| compound | space group | system | lab value | method | theoretical band gap [eV] |
|---|---|---|---|---|---|
| tetragonal Bi$_{2}$O$_{2}$Se (bismuth oxyselenide) | I4/mmm | - | - | DD-r2SCANH | 1.24 |
| trigonal Zn$_{2}$MgSrGe$_{2}$ | P-3m1 | (0001) in-plane biaxial strain of -0.8% | - | hybrid DFT (HSE06) | 0.00 |
| orthorhombic Al$_{3}$Ir$_{3}$TiHf$_{2}$Mg$_{3}$ | Imm2 | - | - | DSH | 1.33 |
| AlBNP | P3m1 | - | - | AM05 | 1.20 |
| cubic ZrAg$_{3}$NaSe$_{4}$ | P-43m | - | - | RS-DDH+SOC | 2.44 |
| monoclinic Cu$_{10}$PtCo | C2/m | - | - | DFT (r2SCAN) | 0.00 |
| TlCaRhI6 | P312 | - | - | DFT (PBEsol) | 0.99 |
| orthorhombic Mg$_{2}$SiO$_{4}$ (magnesium orthosilicate) | Cmc2$_{1}$ | at p = 20 GPa | Mg2SiO4 (forsterite, Pnma) at ambient pressure: optical gap 7.5 eV (single crystal, onset of absorption, possibly excitonic, band gap may be higher, optical transmission) | PBE0 | 8.57 |
| rhombohedral Rh$_{3}$Ca$_{2}$As | R-3m | +1% (0001) biaxial strain, out-of-plane dimension fixed | - | HSE12s | 0.00 |
| MgNiPtZn | F-43m | on the lattice of MgIrPtZn | - | PBEsol+SOC | 0.00 |
| trigonal CdMg$_{2}$O$_{3}$ | P-3m1 | at p = 6 GPa | - | evGW0@PBEsol | 4.16 |
| monoclinic GaIn$_{3}$Se$_{3}$S | Cm | +1.5% uniaxial deformation along [001], cell otherwise fixed | - | DFT (LDA) | 0.30 |
| orthorhombic PdNa$_{2}$ClBr$_{3}$ | Amm2 | - | - | evGW@r2SCAN | 3.86 |
| orthorhombic PtSrH$_{4}$ | Immm | - | - | DFT (r2SCAN) | 2.01 |
| monoclinic TlKRb$_{2}$Br$_{4}$ | P2/m | - | - | hybrid DFT (HSE06) | 4.64 |
| monoclinic La$_{6}$Sb$_{3}$Se$_{2}$S | C2/m | - | - | hybrid DFT (HSE06) | 0.00 |
| thortveitite (scandium disilicate) | C2/m | -0.5% uniaxial strain parallel to [001] | - | B1WC | 6.12 |
| FrNa3I4 | Cmmm, orthorhombic | - | - | TASK | 6.14 |
| IrNi2MgB | P4/mmm | - | - | optB86b-vdW | 0.00 |
| rhombohedral Ti$_{2}$ZrSe$_{6}$ | R-3 | - | - | optB88-vdW+SOC | 0.00 |
| rhombohedral YLi$_{2}$O$_{6}$I | R-3 | - | - | HSE12+SOC | 5.51 |
| tetragonal YNbO4 | I41/a | - | YNbO4 (C2/c): optical gap 4.3 eV (luminescence excitation spectrum) | hybrid DFT (HSE06) | 5.45 |
| cubic perovskite CsMgCl3 | Pm-3m | - | CsMgCl3 (P63/mmc): band gap 8.5 eV | hybrid DFT (HSE06) | 5.47 |
| trigonal Al$_{2}$GaN$_{3}$ | P-3m1 | at p = 12 GPa | Al2GaN3 (alloy, P63mc): band gap 4.87 eV (film, optical transmittance and reflectance) | hybrid DFT (HSE06) | 4.69 |